Simulation summary

Task: estimate the r2SCAN+rVV10 result for Li3RuIr6 (P-6m2).
Answer: density 15.49 g/cm³, energy above competing phases 171 meV/atom, cohesive energy 5.71 eV/atom and states at Fermi level 0.99 per eV per atom

Q: What does r2SCAN+rVV10 give for LiNi6I12Br (R-3)?
A: The net moment is 0.00 μB per atom.

Task: estimate the r2SCAN result for Ti3Os4Ge (Im-3m).
Answer: shear modulus 144 GPa and Young's modulus 366 GPa

In experiments on Co2NbAl (L2_1, Fm-3m), the saturation moment per atom is 0.338 μB. In experiments on Co2NbAl (Fm-3m), the ordered moment is 0.67 μB (for Co).
Q: What does r2SCAN give for Co2NbAl (I4/mmm)?
A: The largest atomic moment is 1.24 μB, the magnetisation is 0.45 T, the size of the spin polarisation at Fermi level is 100 % and the lead of parallel spins over the best other order is 73 meV per magnetic atom.

Q: What does HSE06 give for Zn5SbO7F (Pmn21)?
A: The calculated band gap is 3.18 eV.

Task: estimate the r2SCAN+rVV10 result for NaBaBe3As3 (P4/nmm).
Answer: shear modulus 41 GPa and Young's modulus 100 GPa

Q: What does r2SCAN+rVV10 give for Rb6NaLiSi8 (P213) (spin-paired calculation)?
A: The calculated least direct gap is 1.72 eV.

Task: estimate the r2SCAN result for the (10-1) surface of GeSiB5 (P21/c).
Answer: surface energy 2.22 J/m²